Computed values

C22H25Br2NO2S2Pb in P-1 by RS-DDH -> theoretical smallest direct gap 3.533 eV
orthorhombic SnSe in Pnma, +2.25% [100]/[001] shear strain by SG4 -> theoretical smallest direct gap 0.756 eV [lab value: unstrained SnSe (orthorhombic (GeS-type, Pnma)): smallest direct gap 1.07 eV (single crystal, 20 K, photoreflectance)]
Ca₂SnO₄ in Pbam by sX-LDA -> theoretical smallest direct gap 4.303 eV [lab value: band gap 5.05 eV]
Mg₂Al₂Se₅ in P-3m1 by HSE06+D3 -> theoretical smallest direct gap 2.192 eV, hole mass (harmonic mean over directions) 0.658 m_e
Mg3Sn4GeO8 in Pm, at 6 GPa by r2SCAN0 -> theoretical smallest direct gap 1.711 eV
CaB₂F₈ in P-3m1 by r2SCAN0 -> theoretical smallest direct gap 11.60 eV
C₇H₁₁NO₅ in P-1, -1% [010] uniaxial strain by RS-DDH -> theoretical smallest direct gap 5.559 eV
Ge₅Si₂ in R3m, under 1.5 GPa pressure by AM05 -> theoretical smallest direct gap 0.491 eV